At the LDA level, a (11-20)-oriented Zn2AsBr surface in #160 (slab thickness = 10.1 Å) shows a calculated direct band gap of 0.706 eV.
According to HSE06@PBE, the (110) facet of cubic diamond (carbon) (slab thickness 3.8 Å, H-passivated) has a calculated direct band gap of 3.585 eV. Measurements on bulk C (diamond, Fd-3m) find a smallest direct gap of 7.4 eV (300 K).
At the PBE0 level, the (11$\bar{2}$0) facet of rhombohedral perovskite lanthanum aluminium oxide (5.4 Å slab) shows a calculated direct band gap of 5.965 eV. Experimentally, bulk LaAlO3 (perovskite, R-3c) has a band gap of 5.6 eV.
At the HSE06@PBE level, the (010) facet of Li$_4$AlTaO$_6$ in No. 38 (10.3 Å slab) shows a calculated direct band gap of 5.465 eV.
At the AM05 level, the (11$\bar{2}$0) facet of ferroelectric lithium metaniobate (5.1 Å slab) shows a calculated direct band gap of 3.517 eV. In experiments on bulk LiNbO3 (R3c), the smallest direct gap is 4.0 eV (single crystal, 298 K, direct transition).
According to HSE06, the (110) facet of cubic cadmium(II) telluride (7.0 Å slab) has a calculated direct band gap of 2.232 eV. In experiments on bulk CdTe (F-43m), the band gap is 1.5 eV (bulk).
According to PBEsol, the (010) facet of ordered Bi$_2$S$_{1.5}$Te$_{1.5}$ in No. 8 (4.2 Å slab) has a calculated direct band gap of 1.430 eV. When bulk Bi2S1.5Te1.5 (alloy, R-3m) is measured, the band gap is 0.2 eV (ARPES at 10-80 K).
According to PBEsol, the (11$\bar{2}$0) facet of YNbN$_2$S in No. 187 (7.3 Å slab) has a calculated direct band gap of 0.721 eV.
According to HSE06@PBE, a (001) film of SiO2 (about 7 Å thick) has a calculated direct band gap of 5.469 eV.
At the rSCAN level, the (010) facet of ordered Hf$_{0.5}$Ti$_{0.5}$O$_2$ in No. 18 (5.1 Å slab) shows a calculated direct band gap of 3.300 eV.
According to HSE06, Si$_2$N$_2$O (disilicon dinitride oxide) in No. 36 has a calculated direct band gap of 6.393 eV.
At the vdW-DF-C09 level, the (11$\bar{2}$0) facet of ordered Mg$_{0.2}$Zn$_{0.8}$S$_{0.2}$Se$_{0.8}$ in No. 160 (4.0 Å slab) shows a calculated direct band gap of 2.872 eV.
At the r2SCAN level, the (100) surface of TiGeO4 in Cmmm (9.6 Å film) shows a calculated direct band gap of 1.528 eV.
According to PBE0@PBE, WMoS4 in Pmmn has a calculated direct band gap of 2.758 eV. As measured, Mo0.5W0.5S2 (alloy, P63/mmc) has a smallest direct gap of 1.86 eV (300 K, A exciton transition energy, exciton binding not added).
At the PBEsol level, the (11$\bar{2}$0) facet of ZnSiN$_2$ (zinc silicon nitride) in No. 156 (4.6 Å slab) shows a calculated direct band gap of 1.143 eV.
At the HSE06@PBE level, the (010) facet of GaAl$_2$P$_3$ in No. 9 (11.7 Å slab) shows a calculated direct band gap of 2.392 eV.
According to HSE06@PBE, the (11$\bar{2}$0) facet of ordered ZnS$_{0.5}$Te$_{0.5}$ in No. 160 (8.2 Å slab) has a calculated direct band gap of 2.619 eV.
At the PBE0@PBE level, a 2D slab of Pb$_3$SnI$_8$ in No. 10 (number of layers: 2) (remark: doubtful: the step to a band edge, which was taken from another method's bands, may not hold here) shows a calculated direct band gap of 3.553 eV.
At the HSE06@PBE level, the (110) facet of zinc-blende boron monoarsenide (16.9 Å slab) shows a calculated direct band gap of 2.284 eV. When bulk BAs (zinc blende, F-43m) is measured, the smallest direct gap is 4.12 eV (300 K, spectroscopic ellipsometry).
According to LDA, ordered Sn$_{0.5}$Si$_{0.5}$O$_2$ in No. 113 has a calculated direct band gap of 1.460 eV.
At the HSE06 level, the (110) facet of cubic mercury(II) telluride in No. 216 (13.8 Å slab) shows a calculated direct band gap of 0.870 eV. In experiments on bulk HgTe (F-43m), the band gap is 0.0 eV (300 K).
At the vdW-DF2 level, the (001) facet of clinopyroxene magnesium metagermanate (5.1 Å slab) shows a calculated direct band gap of 2.891 eV. In the lab, bulk MgGeO3 (Pbca) shows an optical gap of 5.68 eV (polycrystal, 295 K, diffuse reflectance).
At the r2SCAN+rVV10 level, the (110) facet of zinc-blende indium monophosphide (16.6 Å slab) shows a calculated direct band gap of 1.396 eV. When bulk InP (zincblende, F-43m) is measured, the band gap is 1.34 eV (300 K, direct).
According to HSE06@PBE, the (11$\bar{2}$0) facet of Ga$_2$AlN$_3$ in No. 156 (6.3 Å slab) has a calculated direct band gap of 3.236 eV. As measured, Ga2AlN3 (alloy, P63mc) has a band gap of 4.09 eV (film, photoluminescence peak).
At the HSE06@PBE level, the (110) facet of ferroelectric sodium nitrite (9.1 Å slab) shows a calculated direct band gap of 4.520 eV. When bulk NaNO2 (Imm2) is measured, the optical gap is 3.14 eV (293.15 K, optical absorption edge).
At the HSE06@PBE level, the (100) surface of InGaP2 in Pmn21 (4.0 Å film) shows a calculated direct band gap of 2.531 eV. As measured, bulk InGaP2 (alloy, F-43m) has a band gap of 1.9 eV (295 K).
At the WC level, the (110) facet of B1 magnesium selenide (9.7 Å slab) shows a calculated direct band gap of 0.742 eV. When bulk MgSe (zincblende, F-43m) is measured, the band gap is 4.0 eV.
According to r2SCAN, the (100) facet of tetragonal double perovskite Sr$_2$GaSbO$_6$ (11.0 Å slab) has a calculated direct band gap of 1.594 eV.
According to HSE06@PBE, the (11$\bar{2}$0) facet of ordered ZnS$_{0.5}$Se$_{0.5}$ in No. 156 (9.6 Å slab) has a calculated direct band gap of 3.403 eV.
At the HSE06@PBE level, the (0001) facet of β-trisilicon tetranitride (7.3 Å slab) shows a calculated direct band gap of 3.213 eV. In experiments on bulk Si3N4 (Fd-3m), the band gap is 5.05 eV.
At the PBEsol level, a film, in (110) orientation, of BP (boron monophosphide) (~10 Å thick, outermost P replaced by As) shows a calculated direct band gap of 1.547 eV.
At the r2SCAN level, a 2D slab of 1T-PtSSe (number of layers: 3) (remark: doubtful: the gap is so narrow that the bands may be crossed or inverted) shows a calculated direct band gap of 0.779 eV.